Computed values

monoclinic MgZnCl₄ in C2/m, no. 12, -0.8% biaxial strain in the (100) plane / MACE-MPA-0+D3(BJ) (machine-learned potential) (remark: without LO-TO splitting) / top zone-centre optical mode: 314 1/cm
trigonal silver bismuth selenide in P3m1, no. 156 / PBEsol / crystallographic density Dx: 6.497 g cm⁻³ / average nearest-neighbour interatomic distance: 2.648 Å / unit cell dimension a: 4.743 Å / lattice parameter c: 6.228 Å / ⟨dNN⟩ (Bi site, 4-fold coordination): 2.758 Å [measured: AgBiSe2 (P-3m1): density 7.95 g/cm³ (300 K, X-ray density)]
monoclinic Si₂GeO₆ in C2, no. 5, +3% biaxial strain in the (001) plane, other dimensions held / PBE / electron band mass: 0.55 m_e
layered alpha-lithium aluminum oxide / PBEsol / mean atomic volume: 8.1 Å3/atom [measured: LiAlO2 (P41212): volume 10.52 Å³/atom (diffraction)]
tetragonal Fe₅Co₄Pd in P4/mmm, no. 123 / PBEsol / spin polarisation in the vicinity of the Fermi level: -58.43 % / maximum site-projected spin moment: 2.813 Bohr magnetons
orthorhombic Ru₃Al in Immm, no. 71 / PBEsol / E_form: -0.12 eV/atom
monoclinic Mg₂CdZnO₄ in Pm, no. 6, +3.38% shear strain between [001] and [010] / AM05 / electron band mass: 0.22 m_e
hexagonal SnReS₄ in P6̄m2, no. 187 / rVV10 (remark: without LO-TO splitting) / top zone-centre optical mode: 382 1/cm
monoclinic W₂Mo₂S₇Se in Pm, no. 6, -1.5% biaxial strain in the (001) plane / MACE-MPA-0+D3(BJ) (machine-learned potential) / strain-induced change in total energy: 8.714 meV atom⁻¹ / ⟨σ∥⟩ (tension positive): -5.316 GPa
anatase titanium dioxide in I4₁/amd, no. 141, -2% biaxial strain in the (100) plane / PBEsol / mean atomic volume: 11.1 Å3/atom [measured: unstrained TiO2 (I41/amd): volume 12.01 Å³/atom (diffraction)]
rhombohedral ZrSi₃C₂Ge₂ in R3m, no. 160 / rev-vdW-DF2 / E_form: 0.11 eV/atom
HfZr2TiN4 in C2/m / LDA / average DOS within approximately ±0.2 eV of the Fermi level: 0.375 states/eV per atom
Pb3ZrRu2O9 in Cmmm / r2SCAN / E_form: -1.63 eV/atom
rhombohedral VAlO₃ in R3̄, no. 148, -4.5% biaxial strain in the (0001) plane / MACE-MPA-0 (machine-learned potential) / mean atomic volume: 9.2 Å3/atom
tetragonal strontium aluminum niobate in P4/mmm, no. 123 / MACE-MPA-0 (machine-learned potential) / bulk modulus: 158 GPa
HfVO4 in P-4m2 / PBE (remark: without LO-TO splitting) / top zone-centre optical mode: 683 1/cm
trigonal lithium metathioborate in P3m1, no. 156, +2% uniaxial strain along [0001], other dimensions held / LDA / computed direct gap Eg,dir: 1.336 eV
orthorhombic gallium dichloride in Pnna, no. 52, +3% biaxial strain in the (001) plane, other dimensions held / PBEsol / strain-induced change in total energy: 3.109 meV atom⁻¹ / ⟨σ∥⟩ (tension positive): 0.502 GPa / reciprocal of the direction-averaged inverse hole effective mass: 2.030 m_e
rock-salt NaCl in Fm-3m, at 1 GPa / PBE / computed direct gap Eg,dir: 5.123 eV [measured: NaCl (NaCl structure, Fm-3m) at ambient pressure: band gap 8.6 eV]
rhombohedral In₂TeS in R3̄m, no. 166, at 2 GPa / PBEsol / average DOS within approximately ±0.2 eV of the Fermi level: 0.447 states/eV per atom / mean Fermi velocity ⟨vF⟩: 7.826 10⁵ m/s
rhombohedral lutetium scandate in R3m, no. 160 / PBEsol / G_VRH: 63.67 GPa / Hill Young's modulus EH: 169.9 GPa / single-crystal elastic constant C11: 272.5 GPa / single-crystal elastic constant C12: 155.3 GPa / single-crystal elastic constant C13: 116.5 GPa / single-crystal elastic constant C33: 229.1 GPa
ZrSn₂SSe₅, atomically thin sheet, on the lattice of TiSn2SSe5 / PBEsol (remark: doubtful: the gap is so narrow that the bands may be crossed or inverted) / computed direct gap Eg,dir: 0.669 eV
monoclinic PdNiSi₂ in P2₁/m, no. 11 / PBEsol / mean atomic volume: 13.3 Å3/atom
cubic cobalt aluminate in Fd3̄m, no. 227, -2.4% uniaxial strain along [110] / rigid-ion Morse (force field) / mean atomic volume: 9.3 Å3/atom
rhombohedral Si₃C in R3m, no. 160, -1.5% uniaxial strain along [1-100] / MACE-MPA-0 (machine-learned potential) / strain-induced change in total energy: 0.809 meV atom⁻¹ / axial stress under uniaxial loading (tensile positive): -1.109 GPa
triclinic CdSc₂S₄ in P1, no. 1 / MACE-MPA-0 (machine-learned potential) / G_VRH: 10.96 GPa / Hill Young's modulus EH: 28.72 GPa / highest Gamma-point phonon wavenumber of the calculated cell: 356.9 1/cm / E − E(I4̄ ordering): 17.75 meV atom⁻¹ / Poisson's ratio (Voigt–Reuss–Hill average): 0.310 / polycrystalline P-wave velocity: 3.724 km s⁻¹
cubic iridium monosilicide in F4̄3m, no. 216, at 12 GPa / PBE / average DOS within approximately ±0.2 eV of the Fermi level: 0.339 states/eV per atom / mean Fermi velocity ⟨vF⟩: 9.041 10⁵ m/s
orthorhombic VAsBr in Cmmm, no. 65, at 4 GPa / PBEsol / longest Br bond length in the first coordination shell: 2.533 Å / relative change in volume ΔV/V0: -5.119 %
RuWO5 in Pmma / LDA (remark: doubtful: it includes the strain energy of another functional's geometry) / E_form: -1.91 eV/atom
tetragonal BaBiS₂F in P4/nmm, no. 129 / PBE+D3(BJ) (remark: without LO-TO splitting) / top zone-centre optical mode: 361 1/cm
MnFe in P4/mmm / MEAM (force field) (remark: without LO-TO splitting) / top zone-centre optical mode: 209 1/cm
monoclinic InAlGa₂N₃P in Pm, no. 6, -3% biaxial strain in the (001) plane / SevenNet-0 (machine-learned potential) / mean atomic volume: 14.1 Å3/atom